DFT results

Ta2NbIr (Fm-3m, #225) by HSE12s -> density of states within about 0.2 eV of the Fermi level 0.234 states/eV per atom, mean Fermi velocity 3.585 10⁵ m/s
omega-elemental iron by BLYP (remark: without LO-TO splitting) -> highest zone-center phonon frequency 220 cm-1
La2Rh3Zn (R-3m) by HSEsol -> density of states within about 0.2 eV of the Fermi level 0.369 states/eV per atom
Rb2SICl3Br2 (Fmm2, #42), on the lattice of Cs2SICl3Br2 by r2SCAN -> calculated smallest direct gap 1.841 eV
tetragonal SrCuO2, +3.6% uniaxial strain along [110], other dimensions held by r2SCAN -> density of states within about 0.2 eV of the Fermi level 0.184 states/eV per atom, mean Fermi velocity 6.652 10⁵ m/s, Drude plasma energy (mean over directions) 4.023 eV, resistivity times mean free path, ρλ (mean over directions) 20.84 10⁻¹⁶ Ω m², energy relative to the unstrained cell 15.19 meV/atom, uniaxial stress, positive in tension 10.00 GPa
MgZn3STe3 (R3m, #160) by PET-MAD-S 1.6 (machine-learned potential) -> shear modulus (Hill average) 21.38 GPa, Young's modulus (Hill average) 55.88 GPa, elastic constant C11 80.08 GPa, elastic constant C12 31.95 GPa, elastic constant C13 29.37 GPa, elastic constant C33 93.67 GPa
Cs2SnCl2I2 (I4/mmm, #139) by HISS+SOC -> elastic Debye temperature 121.4 K
Cd6ZrO8 (Fm-3m, #225) by PBEsol -> formation energy -1.5 eV/atom
IrCu2Al3 (P-3m1, #164) by PET-MAD-S 1.6 (machine-learned potential) -> formation energy -0.5 eV/atom
Al2Sn4O11 (P-1, #2) by SevenNet-l3i5+D3(BJ) (machine-learned potential) -> volume 13 Å³/atom
W3Rh (Immm, #71) by PBEsol (remark: without LO-TO splitting) -> highest zone-center phonon frequency 217 cm-1
Mo3WN4 (P-6m2) by HSE06 -> formation energy -0.2 eV/atom
NiSnF6 (R-3, #148), at 2.5 GPa by HSEsol -> lowest optical phonon at the zone centre (negative if imaginary) 149.3 cm⁻¹
MgTiTeO6 (P312) by HSE06 -> calculated smallest direct gap 4.318 eV, shear modulus (Hill average) 64.58 GPa, Young's modulus (Hill average) 165.9 GPa, elastic constant C11 294.0 GPa, elastic constant C12 134.3 GPa, elastic constant C13 56.40 GPa
BaSrSc4S4Se4 (C222), at 4 GPa by PBEsol -> calculated smallest direct gap 1.731 eV
cubic BaMoO3, -1% uniaxial strain along [001] by PET-OMat-S (machine-learned potential) -> energy relative to the unstrained cell 0.475 meV/atom, uniaxial stress, positive in tension -1.273 GPa
Ti2NiPdGa2 (P-6m2, #187), at 12 GPa by HSEsol (remark: without LO-TO splitting) -> highest zone-center phonon frequency 362 cm-1
Be2Zn2SeS3 (Cm, #8) by PBEsol -> bulk modulus 83 GPa
In4Al3P4Sb3 (R3m) by r2SCAN -> lowest optical phonon at the zone centre (negative if imaginary) 27.37 cm⁻¹, mean lattice thermal conductivity at 300 K 13.72 W/(m K), lattice thermal conductivity across the c axis at 300 K 16.38 W/(m K), mean lattice thermal conductivity at 300 K with a single isotope of each element 13.82 W/(m K)
Rb2K3AuO2Te (Pmm2, #25) by PBEsol -> volume 31 Å³/atom
Föppl-structure dilithium peroxide, +4.5% shear strain between [0001] and [11-20] by PBE0 -> calculated band gap 5.1 eV; vs measured: unstrained LiO (P63/mmc): optical gap = 3.0 eV (powder, 295 K, UV/Vis diffuse reflectance)
BaSnPbO3 (Cc, #9) by r2SCAN -> hole mass (harmonic mean over directions) 0.878 m_e, highest zone-centre vibration of the computed cell 590.8 cm⁻¹, energy of mixing from BaSn2O3 and BaPb2O3 in the C2/c structure -10.73 meV/atom
In2TaAlB8 (P6/mmm) by HSE06 (remark: without LO-TO splitting) -> highest zone-center phonon frequency 879 cm-1
KNaIn2Br4 (P2/m, #10) by HSE06 -> calculated smallest direct gap 3.208 eV